{"formula": "Na2CdPb", "sg": "No. 216", "case": "neutral antisite Pb on the Cd sublattice, 32-atom cell", "xc": "PBE+D3(BJ)", "density of states within about 0.4 eV of the Fermi level [states/eV per atom]": 0.260}
{"formula": "RuPtAl2", "sg": "No. 225", "case": "substitutional Au impurity at the Pt site, 1 in 8", "xc": "r2SCAN", "density of states within about 0.4 eV of the Fermi level [states/eV per atom]": 0.359}
{"formula": "2H-BaCoO3", "sg": "P63/mmc", "measured": "ordered moment 0.53 μB (hexagonal, chains of face-sharing CoO6 octahedra, for Co, neutron powder diffraction)", "xc": "PBEsol", "density of states within about 0.4 eV of the Fermi level [states/eV per atom]": 0.446, "spin polarisation near the Fermi level [%]": -72.54, "largest spin moment on one atom [μB]": 0.776}
{"formula": "Ti3Se2Te4", "sg": "No. 156", "xc": "PBE+D3(BJ)", "density of states within about 0.4 eV of the Fermi level [states/eV per atom]": 0.463}
{"formula": "vaesite (NiS2)", "case": "substitutional Cl impurity at the S site, 1 in 16", "xc": "LDA", "density of states within about 0.4 eV of the Fermi level [states/eV per atom]": 0.685}
{"formula": "KFe2S3", "sg": "Cmcm", "xc": "PBE", "remark": "doubtful", "density of states within about 0.4 eV of the Fermi level [states/eV per atom]": 0.667}
{"formula": "Au4PbSiP2Sb2", "sg": "No. 38", "xc": "PBE", "density of states within about 0.4 eV of the Fermi level [states/eV per atom]": 0.374}
{"formula": "Fe2AsCl", "case": "two-dimensional structure", "xc": "PBEsol", "density of states within about 0.4 eV of the Fermi level [states/eV per atom]": 0.539, "spin polarisation near the Fermi level [%]": 18.52, "largest spin moment on one atom [μB]": 2.318}
{"formula": "HfZr2N3", "sg": "No. 164", "xc": "r2SCAN", "density of states within about 0.4 eV of the Fermi level [states/eV per atom]": 0.314}
{"formula": "In2ScSbSe3Te3", "sg": "No. 44", "xc": "rSCAN", "density of states within about 0.4 eV of the Fermi level [states/eV per atom]": 0.395}
{"formula": "Pd3Ni4", "sg": "No. 166", "xc": "PBEsol", "density of states within about 0.4 eV of the Fermi level [states/eV per atom]": 1.577, "spin polarisation near the Fermi level [%]": -52.08, "largest spin moment on one atom [μB]": 0.752}
{"formula": "SnSiGe2", "sg": "P3m1", "xc": "optB86b-vdW", "density of states within about 0.4 eV of the Fermi level [states/eV per atom]": 0.082}
{"formula": "Al2Cu", "sg": "No. 12", "xc": "PBE", "remark": "doubtful", "density of states within about 0.4 eV of the Fermi level [states/eV per atom]": 0.341}
{"formula": "TiAl2", "sg": "I41/amd", "case": "neutral C interstitial, 24-atom cell", "xc": "SCAN", "density of states within about 0.4 eV of the Fermi level [states/eV per atom]": 0.430}
{"formula": "C54 TiSi2", "sg": "No. 70", "case": "substitutional Sn impurity at the Si site, under -3% of biaxial strain in the (010) plane, 25% Sn", "xc": "r2SCAN", "density of states within about 0.4 eV of the Fermi level [states/eV per atom]": 0.348}
{"formula": "Al3In", "sg": "No. 139", "xc": "LDA", "density of states within about 0.4 eV of the Fermi level [states/eV per atom]": 0.416, "energy of mixing from In and Al in the I4/mmm structure [meV/atom]": 141.1}
{"formula": "NbW3S5Te3", "sg": "No. 8", "xc": "PBE+D3(BJ)", "remark": "doubtful", "density of states within about 0.4 eV of the Fermi level [states/eV per atom]": 0.251}
{"formula": "InSn", "sg": "No. 221", "case": "substitutional Zn impurity at the In site, 1 in 16", "xc": "revPBE+D3(BJ)", "remark": "doubtful", "density of states within about 0.4 eV of the Fermi level [states/eV per atom]": 0.446}
{"formula": "Hf2InC MAX phase", "case": "substitutional Sn impurity at the In site, under +1.5% of biaxial strain in the (0001) plane (on the ordered crystal's own axes), 12.5% Sn", "xc": "PW91", "density of states within about 0.4 eV of the Fermi level [states/eV per atom]": 0.267}
{"formula": "delta-WN", "case": "substitutional Mo impurity at the W site, 1 in 18", "xc": "SCAN", "density of states within about 0.4 eV of the Fermi level [states/eV per atom]": 0.488}
{"formula": "Hf2ZrTiN4", "sg": "No. 10", "xc": "WC", "density of states within about 0.4 eV of the Fermi level [states/eV per atom]": 0.366}
{"formula": "LiCdC12", "sg": "P6/mmm", "case": "Hg substituting for Cd, 1 in 4", "xc": "PBEsol", "density of states within about 0.4 eV of the Fermi level [states/eV per atom]": 0.130}
{"formula": "HfNbCN", "sg": "P-6m2", "case": "neutral Hf vacancy, 32-atom cell", "xc": "PBE", "density of states within about 0.4 eV of the Fermi level [states/eV per atom]": 0.254}
{"formula": "Sn2Ge5Si", "sg": "No. 160", "case": "substitutional Bi impurity at the Sn site (next to 4 Ge), 12.5% Bi", "xc": "PBE", "density of states within about 0.4 eV of the Fermi level [states/eV per atom]": 0.135}